Formula & Symmetry & Case & Functional & Remark & Result & measured \\
\hline
Tl2MnGaF7 & Imma & - & PBE+U & - & largest spin moment on one atom 4.680 μB & - \\
Mo1 Se4 W1 & #187 & biaxially strained by +1.6% in the (0001) plane & GFN1-xTB (tight binding) & doubtful: it relaxed to a cell whose proportions differ from the given one's by over 8%; without LO-TO splitting & highest zone-center phonon frequency 298 cm⁻¹ & - \\
Ba2 S6 Si1 V1 & #164 & - & DFT-PBE & - & density of states within about 0.2 eV of the Fermi level 0.363 states/eV per atom; spin polarisation near the Fermi level 97.67 %; largest spin moment on one atom 1.233 μB & - \\
cubic lead titanate & - & - & DFT-PBE & - & density 8.051 g/cm³; mean distance to the nearest neighbour 2.149 Å; lattice constant a 3.969 Å; mean distance from the Ti site to its 6 nearest neighbours 1.984 Å & a = 3.97 Å (cubic); PbTiO3 (P4mm): density 7.9 g/cm³ (single crystal) \\
indium(I) bromide & #63 & +1% strain applied along the [100] axis & GW (G0W0@PBE) & - & calculated band gap 1.84 eV & unstrained InBr (Cmcm): band gap 2.13 eV (single crystal, 2 K, wavelength-modulated absorption) \\
InAlSb2 & P-4m2 & +3% shear strain between [001] and [110] & DFT (LDA) & - & lowest optical phonon at the zone centre (negative if imaginary) 47.59 cm⁻¹ & - \\
Fe4 Ni3 Pt1 & #12 & biaxially strained by +1.5% in the (001) plane & DFT-PBE & - & calculated band gap 0.00 eV & - \\
2H-tungsten diselenide & #194 & biaxially strained by -2% in the (0001) plane & DFT (LDA) & doubtful & hole mass (harmonic mean over directions) 0.784 m_e & WSe2 (1H monolayer, P63/mmc): hole mass 0.42 m_e (monolayer, doped, scanning SET compressibility) \\
C8 Ta4 W3 Zr1 & #160 & biaxially strained by -0.8% in the (0001) plane & PET-MAD-S 1.6 (machine-learned potential) & - & volume 11.0 Å³ per atom & - \\
Ge3 Mo1 Si5 W3 & #8 & -1.6% strain applied along the [001] axis & DFT-PBE & - & density of states within about 0.4 eV of the Fermi level 0.187 states/eV per atom; energy relative to the unstrained cell 4.893 meV/atom; uniaxial stress, positive in tension -6.784 GPa & - \\
Cd1 S4 Se2 Zn5 & #156 & - & DFT-PBE & doubtful & mean electronic relative permittivity 6.458; long-wavelength refractive index (mean over directions) 2.541 & - \\
CdZn3Te4 & Pm & - & DFT-PBEsol & - & mean distance from the Te site to its 4 nearest neighbours 2.678 Å & - \\
Cu1 I1 P1 Sb1 & #156 & - & MACE-MPA-0+D3(BJ) (machine-learned potential) & - & lowest optical phonon at the zone centre (negative if imaginary) 15.03 cm⁻¹ & - \\
Hg2 S1 Te1 & #156 & - & DFT-r2SCAN & - & shear modulus (Hill average) 11.41 GPa; Young's modulus (Hill average) 31.61 GPa; elastic constant C11 62.37 GPa; elastic constant C12 40.17 GPa; elastic constant C13 32.63 GPa; elastic constant C33 80.79 GPa & - \\
θ-dinickel silicide & - & - & DFT-PBE & - & formation energy -0.50 eV per atom & Ni2Si (Pnma): formation enthalpy -140.7 kJ/mol (298 K) \\
Se4 Ti1 Zr1 & #119 & biaxially strained by +4.5% in the (001) plane & revPBE & doubtful & density of states within about 0.2 eV of the Fermi level 0.172 states/eV per atom & - \\
Co1 Fe3 & #123 & biaxially strained by +0.75% in the (001) plane & EAM (force field) & - & energy relative to the unstrained cell 0.668 meV/atom; mean in-plane stress, positive in tension 1.258 GPa & - \\
Ru2 Si1 Sn1 & #4 & - & DFT-PBEsol & - & volume 15.0 Å³ per atom & - \\
BaMnSb2 & I4/mmm & - & SevenNet-0 (machine-learned potential) & - & volume 31.1 Å³ per atom & volume 31.22 Å³/atom (diffraction) \\
Lu4 O9 Y2 & #146 & - & DFT-HSE06 & - & calculated smallest direct gap 5.833 eV & - \\
LaLuO3 & R-3c & at 8 GPa & HSE06@PBE & - & calculated band gap 6.38 eV & LaLuO3 (Pnma): optical gap 5.6 eV (at an unstated temperature, on a single crystal) \\
Si1 Sn1 & #160 & biaxially strained by -1.5% in the (0001) plane & DFT-PBE & - & density of states within about 0.2 eV of the Fermi level 0.121 states/eV per atom; mean in-plane stress, positive in tension -1.721 GPa & - \\
Hf1 Zr1 & #187 & biaxially strained by +1% in the (0001) plane & DFT-PBEsol & without LO-TO splitting & highest zone-center phonon frequency 136 cm⁻¹ & - \\
LiCaSn & P63/mmc & - & PBE+rVV10L & doubtful & density of states within about 0.2 eV of the Fermi level 0.564 states/eV per atom & - \\